First-principles data

Cu2Al2Te3Se (C2, no. 5) was studied in HSE06, where its calculated E_g^dir equals 2.05 eV.

CdZnTeS (P3m1, no. 156) (temperature: 300) was studied in r2SCAN, where its c-axis κ_lat at 300 K from first-principles Boltzmann transport (r²SCAN) equals 9.04 W/(m K).

MgTe (magnesium telluride) (P-6m2, no. 187) was studied in r2SCAN, where its mean atomic volume equals 27.7 Å3/atom. Measurements on MgTe (P63mc) find a volume of 32.42 Å³/atom (diffraction).

the Re-Os-Al compound ReOsAl (I4mm, no. 107) was studied in r2SCAN, where its mass density equals 15.97 g/cm^3, its energy above the convex hull of competing phases equals 49 meV atom⁻¹, its atomization energy per atom equals 6.72 eV/atom and its electronic density of states at the Fermi level N(E_F) equals 0.40 per eV per atom.